Crystal	Symmetry	Case	observed	Functional	Remark	Highest optical phonon frequency at Γ [1/cm]
B₂NAs	P6̄m2	keeping the B₂NP lattice	-	rev-vdW-DF2	doubtful; without LO-TO splitting	1373
Li₆SiWTe₈	P4̄2m	-	-	PET-OMAD-S (machine-learned potential)	without LO-TO splitting	373
LaSc₂F₉	Cmmm	-	-	PET-MAD-S 1.6 (machine-learned potential)	without LO-TO splitting	624
pyrite-type tin dioxide	Pa3̄	-	SnO2 (rutile, P42/mnm): highest zone-centre phonon 779.2 cm⁻¹ (powder, Raman)	rigid-ion Morse (force field)	without LO-TO splitting	774
HfWCGe	R3m	-	-	MACE-MPA-0 (machine-learned potential)	without LO-TO splitting	482
MoSSe	P6̄m2	uniaxially strained by +1% along [0001]	MoSSe (Janus 2H-type monolayer, P3m1): highest zone-centre phonon 441 cm⁻¹ (monolayer, 298 K, Raman)	SevenNet-l3i5+D3(BJ) (machine-learned potential)	without LO-TO splitting	462
wurtzite InN	P63mc	-	InN (F-43m): highest zone-centre phonon 457 cm⁻¹ (film, Raman scattering)	PBE	without LO-TO splitting	544
Ta2Ti2CN3	Pmm2	-	-	PET-MAD-S 1.6 (machine-learned potential)	without LO-TO splitting	662
Mg₂LaTaO₆	P4/mmm	-	-	PBEsol	without LO-TO splitting	832
alpha-PbO2-type germanium dioxide	Pbcn	-	GeO2 (rutile, P42/mnm): highest zone-centre phonon 870 cm⁻¹ (single crystal, B2g, Raman)	PBE	without LO-TO splitting	753
CaGa₂P₂	P6₃/mmc	under biaxial strain of +2.4% in the (0001) plane	-	revPBE	without LO-TO splitting	300
Ba₂MnSnO₆	P3̄m1	-	-	MACE-MPA-0 (machine-learned potential)	without LO-TO splitting	600
ordered PbSe₀.₂₅S₀.₇₅	Pm3̄m	under biaxial strain of +1.2% in the (001) plane	-	PET-OMat-S (machine-learned potential)	without LO-TO splitting	102
Li₄BN₂Cl	P4/mmm	-	-	PBEsol	without LO-TO splitting	1661
InB₃As₄	P4̄3m	-	-	PET-MAD-S 1.6 (machine-learned potential)	without LO-TO splitting	607
rutile-type zirconia	-	under biaxial strain of -1.2% in the (100) plane	unstrained ZrO2 (monoclinic, P21/c): highest zone-centre phonon 757 cm⁻¹ (highest Raman-active mode, Raman spectroscopy)	PBE	without LO-TO splitting	756